Computed values

DFT (PBE) gives 2H-SiC a lattice constant a of 3.092 Å, a lattice constant c of 5.074 Å, a density of 3.170 g/cm³, a mean distance to the nearest neighbour of 1.893 Å, a shortest distance from C to its first shell of neighbours of 1.893 Å and a longest distance from C to its first shell of neighbours of 1.907 Å. In experiments on SiC (P63mc), a = 3.082, c = 5.039 Å (α, hexagonal) and the density is 3.2 g/cm³ (2H wurtzite, single crystal, X-ray density, X-ray diffraction).

DFT (PBEsol) gives AlVC2 (P3m1, #156) a lattice constant a of 3.347 Å, a lattice constant c of 12.92 Å, a density of 4.054 g/cm³, a mean distance to the nearest neighbour of 1.962 Å, a shortest distance from C to its first shell of neighbours of 1.895 Å and a longest distance from C to its first shell of neighbours of 2.161 Å.

rigid-ion Morse (force field) predicts that Sr2TiSnO6 (I4/m, #87) (+1% uniaxial strain along [001]) has a volume of 13 Å³/atom.

DFT (LDA) predicts that Mg2SnSiN4 (I-4) (+0.8% uniaxial strain along [001]) has a mean electron mass of 0.25 m_e.

WC gives Li2AgSb (Cmcm) a volume of 20 Å³/atom. Experiment gives Li2AgSb (F-43m) a volume of 17.83 Å³/atom (diffraction).

DFT (PBEsol) predicts that CdZn6O7 (Imm2) has a mean electron mass of 0.08 m_e.

DFT (PBE) predicts that ordered Zr0.5Ti0.5PtSi2 (Pm, #6) (+1.5% biaxial strain in the (010) plane) has a longest distance from Pt to its first shell of neighbours of 2.833 Å and a strain normal to the (010) plane of -1.628 %.

r2SCAN+rVV10 gives ReSSe (P63mc, #186) (at 1 GPa) a theoretical band gap of 0.0 eV. When ReSSe (alloy, P-1) at ambient pressure is measured, the optical gap is 1.39 eV (exciton peak in optical absorption).

LAK predicts that SnSiO4 (P-421m) has a theoretical smallest direct gap of 3.072 eV.

GFN1-xTB (tight binding) gives ordered W0.5Mo0.5S2 (P-6m2, #187) (-3% biaxial strain in the (0001) plane) (remark: doubtful: it relaxed to a cell whose proportions differ from the given one's by over 8%) an energy relative to the unstrained cell of 22.06 meV/atom and a mean in-plane stress, positive in tension of -7.168 GPa.

PET-OMat-S (machine-learned potential) gives Co3Ni3Cu2 (Pmm2, #25) a volume of 11 Å³/atom.

GW (G0W0@PBE) predicts that TlBiSeTe (R3m, #160) (-2% biaxial strain in the (0001) plane) has a theoretical smallest direct gap of 0.549 eV.

rigid-ion Morse (force field) gives normal spinel NiAl2O4 (-1.5% uniaxial strain along [110]) a volume of 9 Å³/atom.

DFT (LDA) gives Ga4Al2N5P (P3m1, #156) an energy of formation of -0.8 eV/atom.

DFT (PBEsol) predicts that Ti4NbN5 (C2/m, #12) has a density of states within about 0.2 eV of the Fermi level of 0.413 states/eV per atom.

LAK gives ordered Ge0.125Si0.875 (R3m, #160) a mean electron mass of 0.28 m_e.

TPSS gives hcp Ir (P63/mmc, #194) a lowest optical phonon at the zone centre (negative if imaginary) of 122.7 cm⁻¹.

PBE+D3(BJ) predicts that AlBNSb (Pmm2) has a volume of 16 Å³/atom.

DFT (r2SCAN) predicts that Li2HCl (R-3m, #166) (+3% uniaxial strain along [1-100]) has an energy relative to the unstrained cell of 1.089 meV/atom and a uniaxial stress, positive in tension of 0.811 GPa.

DFT (PBEsol) predicts that a sheet of HfS2 (+3% uniaxial strain in its plane, at right angles to a shortest lattice vector) has an energy relative to the unstrained cell of 7.457 meV/atom and a uniaxial stress, positive in tension of 2.310 N/m.

DFT (PBEsol) gives Ag6InAuS4 (R-3, #148) a lattice constant a of 6.477 Å, a lattice constant c of 19.29 Å, a density of 7.729 g/cm³ and a mean distance to the nearest neighbour of 2.548 Å.

r2SCAN+D4 gives In2AlAs3 (P3m1) a theoretical band gap of 0.8 eV.

DFT (PBE) gives VBO3 (R-3c) (on the lattice of AlBO3) an elastic constant C13 of 224.7 GPa, an elastic constant C33 of 316.4 GPa, an elastic constant C44 of 116.8 GPa, a largest spin moment on one atom of 1.508 μB, a Poisson's ratio (Hill average) of 0.333 and a longitudinal speed of sound in a polycrystal of 9.983 km/s.

DFT (PBE) gives TiZrO4 (P4/nbm) a volume of 11 Å³/atom.

DFT (r2SCAN) gives Sc2Mn2N3Cl3 (P-6m2, #187) a net moment of 0.7 μB/atom.

LAK gives α-WSi2 a volume of 13 Å³/atom. Experimentally, it has a volume of 13.48 Å³/atom (diffraction).

DFT (PBEsol) predicts that beta-SrSi2 (-3% biaxial strain in the (110) plane) has a density of states within about 0.2 eV of the Fermi level of 0.299 states/eV per atom.

revTPSS gives TaTiC2 (P-6m2, #187) (remark: doubtful: it includes the strain energy of another functional's geometry) an energy of formation of -0.2 eV/atom.

DFT (PBE) predicts that La2AgZn (P4/mmm) has an energy of formation of -0.3 eV/atom.

revPBE gives PbTiO3 (Pm-3m) (on the lattice of PbZrO3) a theoretical smallest direct gap of 1.750 eV.

DFT (PBE) gives Ba2Ta2O7 (Imma, #74) (+2.25% biaxial strain in the (010) plane) a theoretical smallest direct gap of 3.193 eV.

DFT (PBE) predicts that a sheet of SnS2 (+2% biaxial strain in its plane) has a hole mass (harmonic mean over directions) of 0.513 m_e, an energy relative to the unstrained cell of 8.040 meV/atom and a mean in-plane stress, positive in tension of 1.599 N/m.